crystal; space group; system; functional; remark; result; measured
orthorhombic ordered GeSe0.5S0.5; Pmc2_1, orthorhombic; -; r2SCAN+D4; -; magnetic moment per atom 0.00 Bohr magnetons per atom; -
GaAl2N3; Cmc21; bands: hse06, direction: fastest, kelvin: 300, field: 300, length: 50; ensemble Monte Carlo (on r2SCAN's valleys corrected by HSE06); -; "electron v_d,max 2.67 10⁷ cm/s; electric field to reach 90% of the maximum electron drift velocity 240 kV/cm; field E_p at the maximum of the electron velocity-field characteristic 350 kV/cm; drop in electron drift velocity from its peak to its value at twice the peak field 30 %; electron drift velocity at 300 kV/cm 2.61 10⁷ cm/s; mean electron energy ⟨E⟩ (F = 300 kV/cm) 0.264 eV"; -
hexagonal Pr3KSe4; P6_3/mmc, hexagonal; -; phonons alone in r2SCAN, at 300 K; -; r2SCAN electron mean free path at 300 K 2.7 nm; -
Sr2Rh3Zn; R-3m; -; r²SCAN; -; "spin polarization of the current (negative for minority spin) 0.00 %; smallest principal plasma frequency 1.90 eV; ω_p (maximum over directions) 3.53 eV; ρ × λ 21.2 10⁻¹⁶ Ω m²; resistivity × electron MFP, best axis 16.4 10⁻¹⁶ Ω m²; resistivity × electron MFP, worst axis 50.3 10⁻¹⁶ Ω m²"; -
tetragonal Sn2Ir2Ce; P4/nmm, tetragonal; -; r²SCAN; -; rigidity modulus 35 GPa; -
trigonal Nb3SBr4Cl3; P3m1, trigonal; carriers: electrons; a thermal average over PBEsol's bands (fitted to HSE06's, with spin-orbit coupling); -; electron conductivity effective mass (HSE06) 3.544 m_0; -
Lu2CBi; P63/mmc; -; r2SCAN, harmonic; -; "softest optical mode frequency at the Γ point (r2SCAN, negative for an unstable mode) 35 cm⁻¹; r2SCAN maximum zone-center phonon frequency without the nonanalytic correction 495 cm⁻¹; r2SCAN frequency of the softest cell-doubling mode (imaginary shown as negative) 21 cm⁻¹; r²SCAN minimum phonon frequency (negative if imaginary, otherwise set to 0) 0 cm⁻¹; highest phonon frequency calculated with r2SCAN 532 cm⁻¹; average phonon frequency ⟨ω⟩ calculated with r2SCAN 190 cm⁻¹"; -
tetragonal InLa2Sb4; P-4m2, tetragonal; wavelength: 555, thickness: 200; PBEsol, from the optical spectrum; -; Drude plasma frequency 3.95 eV; -
rhombohedral Bi2S3; R-3m, rhombohedral; temperature: 300; self-consistent phonons (a learned potential corrected by r2SCAN+D4, on DFT's structure as the potential relaxed it when warm); -; "static ω_min in the supercell (SCPH, r2SCAN-corrected ML potential, T = 300 K) 15 cm⁻¹; lowest cell-doubling ω_static (SCPH, 300 K, r2SCAN-corrected MLP) 15 cm⁻¹; static-limit frequency of the softest q = 0 optical phonon at 300 K from SCPH with a machine-learned force field corrected to r²SCAN 39 cm⁻¹; anharmonicity score σ^A with quantum zero-point fluctuations at 300 K from SCPH using an r2SCAN-corrected machine-learned potential 0.27; SCPH atomic volume at 300 K using an r2SCAN-corrected potential 26.77 A^3/atom; F_vib(300 K, SCPH, r2SCAN-corrected MLIP) -38.5 meV/atom"; Bi2S3 (Pnma): volume 25.11 Å³/atom (diffraction)
orthorhombic SnScCuS3; Cmc2_1, orthorhombic; -; an optimally tuned hybrid with spin-orbit coupling; -; theoretical E_gap 2.12 eV; -
orthorhombic RhCaAs2; Pnma, orthorhombic; -; r²SCAN; -; "calculated density 6.00 g/cm3; energy relative to competing phases 52 meV/atom; cohesive energy per atom 4.20 eV per atom; DOS at E_F 0.45 per eV per atom"; -
monoclinic HgNd2O4; C2/m, monoclinic; -; HSE; 4f levels left out; theoretical E_gap 3.76 eV; -
YZr2Ru3; P4/mmm; -; r²SCAN; -; minimum over directions of the phonon-limited resistivity ρ at 300 K (r2SCAN, with SOC correction if any) 4.43 uOhm cm; -
BaLa4Ti4O15; P3c1; -; HSEsol; -; volume per atom 12.2 A^3/atom; -
LiGaSi2Se6; Cc; -; HSEsol; without LO-TO splitting; highest Γ-point phonon frequency 500 cm⁻¹; -
orthorhombic HfCrCuSe4; Imma, orthorhombic; -; r²SCAN; -; "thermal-conductivity-weighted median phonon mean free path at 300 K from r2SCAN BTE calculations 115.8 nm; Γ_4ph/Γ_total of heat-carrying phonons at 300 K (r2SCAN, BTE) 9.9 %"; -
TiW2Ge6; C222; (131) surface; r²SCAN; -; surface energy σ 1.22 J/m^2; -
orthorhombic Y4BS3; Cmmm, orthorhombic; -; GGA-PBEsol; -; bulk modulus B 95 GPa; -
triclinic CaH4P2O8; P-1, triclinic; -; r2SCAN+rVV10; -; "calculated density 2.66 g/cm3; energy relative to competing phases -8 meV/atom; cohesive energy per atom 4.88 eV per atom"; density 2.58 g/cm³ (triclinic)
tetragonal GaInCu2Se4; I-42m, tetragonal; temperature: 300; Boltzmann equation in the hybrid HSE06; -; "direction-averaged lattice thermal conductivity κ_lat at 300 K from the HSE06 phonon BTE 6.33 W/m·K; lattice thermal conductivity along the least conductive direction at 300 K (BTE, HSE06) 5.46 W/m·K; anisotropy factor κ_lat(max)/κ_lat(min) at T = 300 K from the BTE with the HSE06 hybrid functional 1.24; average phonon linewidth as a percentage of frequency at 300 K from a BTE calculation at the HSE06 level 2.68 %; coherence fraction κ_C/κ_L at 300 K (HSE06, BTE) 2.02 %"; -
rhombohedral Pd2Li2Ge; R-3m, rhombohedral; -; r²SCAN; -; "smallest principal plasma frequency 5.18 eV; ω_p (maximum over directions) 6.96 eV; resistivity × electron MFP, worst axis 14.3 10⁻¹⁶ Ω m²; rms group velocity of electrons at the Fermi energy 8.72 10⁵ m/s; unscreened plasma frequency along a 6.96 eV; plasma frequency ω_p along b 6.96 eV"; -
orthorhombic ZnSrSe2(010); Pmn2_1, orthorhombic; -; r2SCAN+rVV10; -; ionization energy 3.48 eV; -
tetragonal ReAgO4(213); I4_1/a, tetragonal; -; r2SCAN+rVV10; -; surface energy σ 0.45 J/m^2; -
rhombohedral Tl5Ag2Na5(0001); R-3m, rhombohedral; -; r²SCAN; -; surface energy σ 0.41 J/m^2; -
GeIBr; P3m1; -; a calculation of effective masses (r2SCAN on HSE06+D3's structure, without spin-orbit coupling); -; "effective electron mass m_n* in the direction of lowest mass 0.29 m_0; electron effective mass in the heaviest direction 1.44 m_0; m*_DOS,e 0.46 m_0; energy separation to the next conduction band at the CBM 0.70 eV; minimum interband spacing to the next-higher band over near-edge electron states 0.63 eV; energy separation between the CBM and the opposite-spin conduction band edge 0.00 eV"; -
monoclinic ZrLu2O5(100); C2/c, monoclinic; -; r²SCAN; -; surface energy σ 1.44 J/m^2; -
tetragonal Al8Si; I4/mmm, tetragonal; -; r²SCAN; -; volume per atom 15.6 A^3/atom; -
orthorhombic CdBaO2; Pnma, orthorhombic; -; HSE; -; theoretical direct band gap 2.36 eV; -
HfMoTc2; Fm-3m; -; r²SCAN; -; "spin polarization of the current (negative for minority spin) 0.00 %; smallest principal plasma frequency 3.92 eV; ω_p (maximum over directions) 3.92 eV; ρ × λ 18.9 10⁻¹⁶ Ω m²; resistivity × electron MFP, best axis 18.9 10⁻¹⁶ Ω m²; resistivity × electron MFP, worst axis 18.9 10⁻¹⁶ Ω m²"; -
tetragonal Ag2CaGe2(110); I4/mmm, tetragonal; -; r²SCAN; -; surface energy σ 0.90 J/m^2; -
orthorhombic BiCa2O4(130); Pbam, orthorhombic; -; r2SCAN+rVV10; -; surface energy σ 0.73 J/m^2; -
orthorhombic Au3Ag2Mg; Cmmm, orthorhombic; -; r2SCAN, intrinsic part, bands filled at 300 K; -; "r2SCAN spin Hall conductivity with spin polarization parallel to the spin current 99 ħ/e S/cm; σ_SH (r2SCAN) 206 ħ/e S/cm"; -